Computed values

PBEsol predicts that GaAl2NAs2 (space group Immm) (at 2 GPa) has a mean atomic volume of 14.5 Å³ per atom. PET-OMat-S (machine-learned potential) gives chalcopyrite ZnSnAs2 (space group I-42d) (at 6 GPa) a mean atomic volume of 24.0 Å³ per atom. Experiment gives ZnSnAs2 (I-42d) at ambient pressure a volume of 25.04 Å³/atom (diffraction). PBE predicts that Ru2FeBi intermetallic (space group Fm-3m) (remark: doubtful) has a mean atomic volume of 16.1 Å³ per atom. SevenNet-0 (machine-learned potential) predicts that W2MoCrN4 (space group P-3m1) (-1% uniaxial strain along [0001]) has a mean atomic volume of 9.9 Å³ per atom. SevenNet-l3i5 (machine-learned potential) gives rutile magnesium fluoride a mean atomic volume of 11.3 Å³ per atom. When MgF2 (P42/mnm) is measured, the volume is 10.88 Å³/atom (diffraction). MACE-MPA-0 (machine-learned potential) predicts that TiAl3C3 (space group P63/mmc) (-2% biaxial strain in the (0001) plane) has a mean atomic volume of 10.8 Å³ per atom. r²SCAN+D4 gives CuHFCl (space group R3m) a mean atomic volume of 16.9 Å³ per atom. PBEsol predicts that ZrHfSrBaO6 (space group R-3m) (-1% uniaxial strain along [1-100]) has a mean atomic volume of 14.2 Å³ per atom. GFN1-xTB (tight binding) gives WNbS3Se (space group P3m1) (+3% biaxial strain in the (0001) plane) (remark: doubtful: it relaxed to a cell whose proportions differ from the given one's by over 8%) a mean atomic volume of 17.9 Å³ per atom. rev-vdW-DF2 gives ScGe2SbTe5 (space group P3m1) (+1.5% biaxial strain in the (0001) plane) a mean atomic volume of 29.7 Å³ per atom. PET-MAD-S 1.6 (machine-learned potential) gives HfTi5CN5 (space group Cm) (+1% uniaxial strain along [100]) a mean atomic volume of 10.1 Å³ per atom. rVV10 predicts that TlSbSTe (space group Pmm2) has a mean atomic volume of 29.7 Å³ per atom. PET-OMat-S (machine-learned potential) predicts that nickel telluride (Ni5Te8) (space group P-3m1) (-0.8% biaxial strain in the (11-20) plane) has a mean atomic volume of 21.4 Å³ per atom. PBE predicts that monoclinic barium bismuthate (space group C2/m) (-0.5% uniaxial strain along [010]) has a mean atomic volume of 17.0 Å³ per atom. Experimentally, unstrained BaBiO3 (C2/m) has a volume of 16.42 Å³/atom (diffraction). PBEsol+SOC gives CuAu-I ordered InGaAs2 (space group P-4m2) a mean atomic volume of 25.3 Å³ per atom. PET-OMat-S (machine-learned potential) predicts that Zr4V4W3Re intermetallic (space group C2/m) (+2% uniaxial strain along [100]) has a mean atomic volume of 17.6 Å³ per atom. PBE predicts that Ta3Fe8Al (space group P3m1) has a mean atomic volume of 12.8 Å³ per atom. PBEsol predicts that dicobalt carbide (space group Pnnm) has a mean atomic volume of 8.9 Å³ per atom. As measured, Co2C (Pnnm) has a volume of 9.38 Å³/atom (diffraction). r²SCAN+D4 predicts that Ga3AlO6 (space group R3) has a mean atomic volume of 9.3 Å³ per atom. MACE-MPA-0 (machine-learned potential) predicts that tungsten (space group Fm-3m) has a mean atomic volume of 16.8 Å³ per atom. As measured, W (Im-3m) has a volume of 15.85 Å³/atom (diffraction). PBEsol gives Ga3ScCdMgO8 (space group R3m) a mean atomic volume of 11.3 Å³ per atom. PET-MAD-S 1.6 (machine-learned potential) gives AlGaAsSb (space group R3m) (-1% biaxial strain in the (10-10) plane) a mean atomic volume of 25.5 Å³ per atom. PBE gives indium gallium aluminum phosphide (InGaAlP3) (space group Imm2) a mean atomic volume of 22.7 Å³ per atom. PBEsol predicts that CdZn3O4 (space group P3m1) (+3% uniaxial strain along [0001]) has a mean atomic volume of 12.8 Å³ per atom.